Simulation summary

B1 strontium sulphide by DFT (PBEsol) → computed largest spacing between adjacent energy levels near the Fermi level 2.292 eV, computed HOMO-LUMO gap 2.292 eV; vs lab value: band gap = 4.32 eV (an indirect gap, at an unstated temperature)
BiMg2O12Sb3 [Cmm2] by DFT (PBEsol) → computed largest spacing between adjacent energy levels near the Fermi level 0.518 eV, computed HOMO-LUMO gap 0.518 eV
N4NbO4Ta3 [Cm], C(N) center (next to 1 Nb and 1 Ta), 25% C by DFT (PBEsol) → computed largest spacing between adjacent energy levels near the Fermi level 1.305 eV, computed HOMO-LUMO gap 0.000 eV
Ag2S [Cmcm], neutral S-on-Ag antisite (3-fold site), under -2.4% of biaxial strain in the (001) plane, 24-atom cell by mBJ → computed largest spacing between adjacent energy levels near the Fermi level 1.190 eV, computed HOMO-LUMO gap 0.000 eV; vs lab value: undoped Ag2S (P21/c): band gap = 1.0 eV (300 K)
Hf3ZrS8 [P-3m1] by PBE+D3(BJ) → computed largest spacing between adjacent energy levels near the Fermi level 0.749 eV, computed HOMO-LUMO gap 0.749 eV
AlAs3In3P [P3m1], neutral V(In) center (site 1 of 3), 32-atom cell by PBE+D3(BJ) → computed largest spacing between adjacent energy levels near the Fermi level 0.317 eV, computed HOMO-LUMO gap 0.000 eV
MoS3SeW [P3m1] by hybrid DFT (HSE06) → computed largest spacing between adjacent energy levels near the Fermi level 1.448 eV, computed HOMO-LUMO gap 1.448 eV
ScYAlN3 [P3m1], Zn substituting for Y, 1 in 4 by DFT-LDA → computed largest spacing between adjacent energy levels near the Fermi level 0.553 eV, computed HOMO-LUMO gap 0.000 eV
Ge7Si5 [P1], As(Ge) center (next to 3 Ge and 1 Si), 1 in 21 by DFT (PBEsol) → computed largest spacing between adjacent energy levels near the Fermi level 0.413 eV, computed HOMO-LUMO gap 0.000 eV
Ca3F8Pb [P4/mmm], Bi(Pb) center, 1 in 4 by PBE+D3(BJ) → computed largest spacing between adjacent energy levels near the Fermi level 3.922 eV, computed HOMO-LUMO gap 0.000 eV
ordered Cd0.5Zn0.5Se [P3m1] by DFT (PBE) → computed largest spacing between adjacent energy levels near the Fermi level 0.617 eV, computed HOMO-LUMO gap 0.617 eV; vs lab value: Cd0.5Zn0.5Se (alloy, F-43m): band gap = 2.1 eV (experimental value quoted from Adachi's 2009 compilation)
FeH8Mg2Sr [P-3m1], neutral Fe(Mg) center, 36-atom cell by hybrid DFT (HSE06) (remark: doubtful) → computed largest spacing between adjacent energy levels near the Fermi level 3.086 eV
Mg3MnO4 [C2/m] by PBEsol0 → computed largest spacing between adjacent energy levels near the Fermi level 4.559 eV, computed HOMO-LUMO gap 4.559 eV, highest spin moment of any atom 4.201 Bohr magnetons
scheelite hafnium germanate, neutral V(Hf) center, 24-atom cell by HSE06@PBE → computed largest spacing between adjacent energy levels near the Fermi level 5.776 eV, computed HOMO-LUMO gap 5.776 eV
Zn5S3Se2 [Cm], neutral S vacancy (site 3 of 3), 30-atom cell by HSE06@PBE → computed largest spacing between adjacent energy levels near the Fermi level 2.392 eV, computed HOMO-LUMO gap 2.392 eV
wurtzite zinc(II) selenide [P6_3mc], Sb(Se) center, under +0.75% of biaxial strain in the (0001) plane, 1 in 18 by hybrid DFT (HSE06) (remark: doubtful) → computed largest spacing between adjacent energy levels near the Fermi level 1.463 eV, total spin magnetic moment of the cell 1 Bohr magnetons, highest spin moment of any atom 0.247 Bohr magnetons; vs lab value: undoped ZnSe (wurtzite, P63mc): band gap = 2.8 eV (300 K, direct)
ScInN2 [P4/mmm], neutral Sc vacancy, 32-atom cell by hybrid DFT (HSE06) → computed largest spacing between adjacent energy levels near the Fermi level 1.286 eV, computed HOMO-LUMO gap 0.000 eV, highest spin moment of any atom 0.133 Bohr magnetons
beta-silicon nitride, In(Si) center, 1 in 12 by hybrid DFT (HSE06) (remark: doubtful: the moment doesn't fit the electron count, so bands are partly filled on this k-mesh) → computed largest spacing between adjacent energy levels near the Fermi level 4.921 eV, computed HOMO-LUMO gap 0.000 eV, total spin magnetic moment of the cell 0.742 Bohr magnetons, highest spin moment of any atom 0.253 Bohr magnetons; vs lab value: undoped Si3N4 (amorphous): band gap = 5.0 eV (stoichiometric)
ordered ZnS0.5Se0.5 [R3m], neutral V(S) center, 28-atom cell by HSE06@PBE → computed largest spacing between adjacent energy levels near the Fermi level 2.610 eV, computed HOMO-LUMO gap 2.610 eV
Na2O6SnW [R-3] by HSE06@PBE → computed largest spacing between adjacent energy levels near the Fermi level 4.665 eV, computed HOMO-LUMO gap 4.665 eV
CaO6SrTi2 [I-42m], neutral Sr(Ca) center, 40-atom cell by HSEsol → computed largest spacing between adjacent energy levels near the Fermi level 3.670 eV, computed HOMO-LUMO gap 3.670 eV
calcite-type aluminum orthoborate [R-3c], Si(Al) center, 1 in 8 by r2SCAN+rVV10 → computed largest spacing between adjacent energy levels near the Fermi level 4.674 eV, computed HOMO-LUMO gap 0.874 eV
AlGaO3 [R32] by PBEsol0 → computed largest spacing between adjacent energy levels near the Fermi level 6.660 eV, computed HOMO-LUMO gap 6.660 eV; vs lab value: AlGaO3 (alloy, R-3c): band gap = 6.45 eV (film, XPS energy-loss onset)
ZrNCl (zirconium nitride chloride) [R-3m], neutral O(i) center, 24-atom cell by PBE0@PBE → computed largest spacing between adjacent energy levels near the Fermi level 3.808 eV, computed HOMO-LUMO gap 3.808 eV; vs lab value: undoped ZrNCl (R-3m): band gap = 3.0 eV